compound  symmetry  case  functional  result  experiment
ZnMgO₂  P4̄m2, No. 115  under biaxial strain of +1.6% in the (100) plane  LDA  hole effective mass (harmonic mean over directions) 0.788 mₑ  -
Zn₃STe₂  I4̄m2, No. 119  -  GGA-PBE  hole effective mass (harmonic mean over directions) 0.209 mₑ; isotropic shear modulus μ (Hill approximation) 24.10 GPa; polycrystalline Young's modulus (Hill) 62.35 GPa; elastic constant C11 91.82 GPa; elastic constant C12 24.36 GPa  -
B1 CaS  -  -1% uniaxial deformation along [001]  r²SCAN+rVV10  hole effective mass (harmonic mean over directions) 0.512 mₑ; strain energy per atom 0.947 meV atom⁻¹; uniaxial tensile stress (negative in compression) -1.460 GPa  -
Mg2ZnO3  I4/mmm  +2.25% biaxial strain in the (001) plane  GGA-PBEsol  hole effective mass (harmonic mean over directions) 0.891 mₑ; isotropic shear modulus μ (Hill approximation) 94.94 GPa; polycrystalline Young's modulus (Hill) 234.4 GPa; elastic constant C11 261.9 GPa; elastic constant C12 39.27 GPa  -
w-BN  P6₃mc, No. 186  under biaxial strain of -1.6% in the (112̄0) plane  GGA-PBE  hole effective mass (harmonic mean over directions) 0.694 mₑ  -
2H-ZnS  -  under biaxial strain of -2% in the (0001) plane  GGA-PBEsol  hole effective mass (harmonic mean over directions) 0.428 mₑ; isotropic shear modulus μ (Hill approximation) 33.94 GPa; polycrystalline Young's modulus (Hill) 90.24 GPa; elastic constant C11 136.3 GPa; elastic constant C12 69.99 GPa  unstrained ZnS (P63mc): hole mass = 1.4 m_e (along c, top), shear modulus = 33.3 GPa (single crystal), Young's modulus = 87.3 GPa (single crystal), C11 = 131.2 GPa, C12 = 59 GPa (single crystal, ultrasonic)
beta-cristobalite SiO2  I-42d  +2% uniaxial strain along [001], other dimensions held  TASK  hole effective mass (harmonic mean over directions) 2.300 mₑ  -
zinc-blende AlP  F-43m  +0.8% uniaxial strain along [001]  r²SCAN+D4  hole effective mass (harmonic mean over directions) 0.367 mₑ; strain energy per atom 0.379 meV atom⁻¹; uniaxial tensile stress (negative in compression) 0.761 GPa  -
B3 ZnO  -  -  LDA  hole effective mass (harmonic mean over directions) 0.397 mₑ  ZnO (wurtzite, P63mc): hole mass = 0.59 m_e (single value)
Al3PAs2  I-4m2  -  PBEsol+D3  hole effective mass (harmonic mean over directions) 0.265 mₑ  -
AlB₂N₃  I4̄m2, No. 119  under biaxial strain of +1.6% in the (001) plane  revPBE  hole effective mass (harmonic mean over directions) 0.812 mₑ; strain energy per atom 6.549 meV atom⁻¹; avg. in-plane stress (+ = tension) 8.823 GPa  -
wurtzite MgSe  P63mc  -2% biaxial strain in the (0001) plane  GGA-PBEsol  hole effective mass (harmonic mean over directions) 0.566 mₑ; strain energy per atom 5.050 meV atom⁻¹; avg. in-plane stress (+ = tension) -1.562 GPa  -